* LaRhSi3 (space group I4mm, #107), lattice fixed to that of LaRhGe3: r²SCAN N(E) within ~0.2 eV of E_F 0.349 states/eV per atom, direction-averaged ω_p 3.962 eV, in-plane Drude plasma frequency 3.992 eV, Drude ħω_p (c-axis component) 3.903 eV, product of resistivity and electron mean free path, averaged over directions 18.91 10⁻¹⁶ Ω m², ρλ perpendicular to the c-axis 19.15 10⁻¹⁶ Ω m²
* CaPd2Si2 (space group I4/mmm, #139): LAK N(E) within ~0.2 eV of E_F 0.493 states/eV per atom
* RuCu2Al (space group P-3m1, #164), lattice fixed to that of AgCu2Al: RPBE N(E) within ~0.2 eV of E_F 0.987 states/eV per atom
* Al (space group Fm-3m), -2% uniaxial strain along [001]: r²SCAN N(E) within ~0.2 eV of E_F 0.359 states/eV per atom, mean Fermi speed 15.13 10⁵ m/s, direction-averaged ω_p 12.42 eV, in-plane Drude plasma frequency 12.49 eV, Drude ħω_p (c-axis component) 12.29 eV, product of resistivity and electron mean free path, averaged over directions 5.294 10⁻¹⁶ Ω m² [experiment: unstrained Al (Fm-3m): plasma energy = 15.3 eV (Drude fit to optical data), plasma energy = 15 eV, plasma energy = 14.9 eV, product of resistivity and mean free path = 7.6 10⁻¹⁶ Ω m² (single crystal, by Fuchs' model, residual resistivity against thickness)]
* γ-CuTi-type ZrAg, at 6 GPa: r²SCAN N(E) within ~0.2 eV of E_F 0.515 states/eV per atom, mean Fermi speed 5.297 10⁵ m/s, direction-averaged ω_p 4.693 eV, in-plane Drude plasma frequency 4.837 eV, Drude ħω_p (c-axis component) 4.390 eV, product of resistivity and electron mean free path, averaged over directions 12.81 10⁻¹⁶ Ω m²
* Rh3Pt (space group P-6m2): PBEsol N(E) within ~0.2 eV of E_F 1.771 states/eV per atom, mean Fermi speed 3.523 10⁵ m/s, direction-averaged ω_p 7.409 eV, in-plane Drude plasma frequency 7.161 eV, Drude ħω_p (c-axis component) 7.882 eV, product of resistivity and electron mean free path, averaged over directions 4.165 10⁻¹⁶ Ω m²
* IrAl3 (space group P63/mmc, #194), biaxially strained by -1.5% in the (0001) plane: WC N(E) within ~0.2 eV of E_F 0.236 states/eV per atom
* Lu (space group P63/mmc), at 8 GPa: PBEsol N(E) within ~0.2 eV of E_F 1.520 states/eV per atom, direction-averaged ω_p 5.056 eV, in-plane Drude plasma frequency 4.342 eV, Drude ħω_p (c-axis component) 6.242 eV, product of resistivity and electron mean free path, averaged over directions 8.146 10⁻¹⁶ Ω m², ρλ perpendicular to the c-axis 11.12 10⁻¹⁶ Ω m²
* TaMo2 (space group I4/mmm): PBEsol N(E) within ~0.2 eV of E_F 0.429 states/eV per atom, mean Fermi speed 7.965 10⁵ m/s, direction-averaged ω_p 7.180 eV, in-plane Drude plasma frequency 7.391 eV, Drude ħω_p (c-axis component) 6.739 eV, product of resistivity and electron mean free path, averaged over directions 8.685 10⁻¹⁶ Ω m²
* HfZr2C3 (space group I4/mmm, #139), lattice fixed to that of HfTa2C3: r²SCAN N(E) within ~0.2 eV of E_F 0.114 states/eV per atom
* TaZr2C2N (space group P3m1, #156), lattice fixed to that of HfZr2C2N: r²SCAN N(E) within ~0.2 eV of E_F 0.282 states/eV per atom, direction-averaged ω_p 4.605 eV, in-plane Drude plasma frequency 4.981 eV, Drude ħω_p (c-axis component) 3.743 eV, product of resistivity and electron mean free path, averaged over directions 14.12 10⁻¹⁶ Ω m², ρλ perpendicular to the c-axis 12.25 10⁻¹⁶ Ω m²
* CuAg2Sn (space group Fm-3m, #225), lattice fixed to that of LiAg2Sn: WC N(E) within ~0.2 eV of E_F 0.217 states/eV per atom, mean Fermi speed 11.80 10⁵ m/s
* Hf2Au (space group I4/mmm, #139), biaxially strained by +0.8% in the (001) plane: PBE+rVV10L N(E) within ~0.2 eV of E_F 0.376 states/eV per atom, mean Fermi speed 4.635 10⁵ m/s, strain energy 1.155 meV atom⁻¹, mean biaxial stress (tension positive) 1.133 GPa
* B2 TiRu (space group Pm-3m), +3% biaxial strain in the (110) plane, other dimensions held: PBEsol N(E) within ~0.2 eV of E_F 0.257 states/eV per atom, mean Fermi speed 6.847 10⁵ m/s, direction-averaged ω_p 4.525 eV, product of resistivity and electron mean free path, averaged over directions 16.51 10⁻¹⁶ Ω m², strain energy 39.25 meV atom⁻¹, mean biaxial stress (tension positive) 13.85 GPa
* IrAl2 (space group P4/mmm, #123): WC N(E) within ~0.2 eV of E_F 0.330 states/eV per atom, mean Fermi speed 8.314 10⁵ m/s
* In2NSb (space group R3m), on the lattice of In2NAs: PBEsol N(E) within ~0.2 eV of E_F 0.294 states/eV per atom, direction-averaged ω_p 3.528 eV, in-plane Drude plasma frequency 3.939 eV, Drude ħω_p (c-axis component) 2.510 eV, product of resistivity and electron mean free path, averaged over directions 23.35 10⁻¹⁶ Ω m², ρλ perpendicular to the c-axis 19.74 10⁻¹⁶ Ω m²
* NbC (space group P63/mmc): WC N(E) within ~0.2 eV of E_F 0.479 states/eV per atom
* gray tin (tin): rSCAN N(E) within ~0.2 eV of E_F 0.031 states/eV per atom
* RbN2 (space group I4/mmm, #139): revPBE N(E) within ~0.2 eV of E_F 0.664 states/eV per atom, mean Fermi speed 3.296 10⁵ m/s
* Nb2RuCu (space group I4/mmm, #139): PBEsol N(E) within ~0.2 eV of E_F 0.766 states/eV per atom, mean Fermi speed 4.533 10⁵ m/s, Hill shear modulus 47.23 GPa, Hill-averaged Young's modulus 132.1 GPa, elastic tensor component C11 232.8 GPa, elastic tensor component C12 224.0 GPa
* zinc-blende Sn0.5Ge0.5: SCAN N(E) within ~0.2 eV of E_F 0.034 states/eV per atom
* θ-tantalum nitride (space group P-6m2, #187), +4.5% [0001] uniaxial strain: r²SCAN N(E) within ~0.2 eV of E_F 0.027 states/eV per atom, strain energy 51.16 meV atom⁻¹, uniaxial stress σ (positive in tension) 33.01 GPa
* hexagonal niobium diboride, biaxially strained by +2% in the (11-20) plane: r²SCAN N(E) within ~0.2 eV of E_F 0.353 states/eV per atom, mean Fermi speed 8.128 10⁵ m/s, direction-averaged ω_p 8.518 eV, product of resistivity and electron mean free path, averaged over directions 6.048 10⁻¹⁶ Ω m², strain energy 14.06 meV atom⁻¹, mean biaxial stress (tension positive) 11.77 GPa
* Nb3ZrN4 (space group P-6m2), on the lattice of Hf3ZrN4: r²SCAN N(E) within ~0.2 eV of E_F 0.335 states/eV per atom
* bcc rubidium: AM05 N(E) within ~0.2 eV of E_F 0.891 states/eV per atom, mean Fermi speed 7.330 10⁵ m/s
* Heusler ScPd2Al: LDA N(E) within ~0.2 eV of E_F 0.461 states/eV per atom, mean Fermi speed 6.383 10⁵ m/s
* rock-salt zinc sulfide (space group Fm-3m, #225): PBEsol (remark: doubtful) N(E) within ~0.2 eV of E_F 0.135 states/eV per atom
* CsCl-type MgAg, at 2.5 GPa: PBEsol N(E) within ~0.2 eV of E_F 0.271 states/eV per atom, mean Fermi speed 12.76 10⁵ m/s, Hill shear modulus 35.03 GPa, Hill-averaged Young's modulus 92.30 GPa, elastic tensor component C11 103.8 GPa, elastic tensor component C12 74.40 GPa [experiment: MgAg (beta', Pm-3m) at ambient pressure: C11 = 85.35 GPa (single crystal, 200 K), C12 = 57.65 GPa (single crystal, 200 K)]
* AuPd2AgSn2 (space group P-3m1, #164): PBEsol N(E) within ~0.2 eV of E_F 0.280 states/eV per atom, Hill shear modulus 25.21 GPa, Hill-averaged Young's modulus 71.12 GPa, elastic tensor component C11 182.7 GPa, elastic tensor component C12 130.0 GPa, elastic tensor component C13 90.42 GPa
* L11 NiCu (space group R-3m): PBEsol (remark: doubtful) N(E) within ~0.2 eV of E_F 0.858 states/eV per atom, Drude ħω_p (c-axis component) 4.554 eV
* cubic Laves phase lanthanum dialuminide (space group Fd-3m, #227): PBEsol+SOC N(E) within ~0.2 eV of E_F 0.638 states/eV per atom
* delta-titanium hydride, biaxially strained by -4.5% in the (001) plane: PBEsol N(E) within ~0.2 eV of E_F 0.286 states/eV per atom, mean Fermi speed 2.908 10⁵ m/s, direction-averaged ω_p 3.163 eV, in-plane Drude plasma frequency 3.357 eV, Drude ħω_p (c-axis component) 2.735 eV, product of resistivity and electron mean free path, averaged over directions 17.88 10⁻¹⁶ Ω m²